First-principles data

When B2 NiAl is calculated with DFT-r2SCAN, the average volume per atom is 12 Å³/atom. In experiments on it, the volume is 11.96 Å³/atom (diffraction). When NaCrHfTe4 in Cm is calculated with DFT-r2SCAN, the calculated smallest direct gap is 0.38 eV. When Mn2F5 in C2/m is calculated with r2SCAN+U, the magnetic moment is 0.0 μ_B/atom. We ran DFT-r2SCAN on TiTc2Si in Fm-3m and found that its bulk modulus B is 245 GPa. When Sr2CaF6 in I4/mmm is calculated with DFT-r2SCAN, the formation energy per atom is -4.2 eV/atom. We ran DFT-r2SCAN on Ho6Hf2N7 in Fm-3m and found that its crystallographic density Dx is 11.14 g/cc, its energy above the convex hull of competing phases is 85 meV per atom and its DOS(EF) is 0.21 per eV per atom. We ran DFT-PBE on LuCu3Fe4O12 in Im-3 and found that its formation energy per atom is -1.3 eV/atom. When K2VSe3 in Cmc21 is calculated with DFT-PBE, the maximum on-site magnetic moment is 1.02 Bohr magnetons, the magnetisation μ0M is 0.06 T and the magnetic energy difference ΔE = E_other − EFM (lowest-energy other order) is 0.4 meV per magnetic atom. We ran DFT-PBE on Pb3(AsO4)2 in R-3m and found that its formation energy per atom is -1.3 eV/atom. When Pb3(AsO4)2 (phase not stated) is measured, the formation enthalpy is -1780.2 kJ/mol (single crystal, 298.15 K). When LiOCN in R3m is calculated with DFT-r2SCAN, the crystallographic density Dx is 1.88 g/cc, the energy above the convex hull of competing phases is 102 meV per atom and the atomisation energy per atom is 5.27 eV/atom. We ran DFT-r2SCAN on Mg2Cu2BeSi in Cmcm and found that its formation energy per atom is -0.1 eV/atom. When CsNaPbTe2 in I-4m2 is calculated with DFT-r2SCAN, the crystallographic density Dx is 4.87 g/cc, the energy above the convex hull of competing phases is 41 meV per atom and the atomisation energy per atom is 2.73 eV/atom.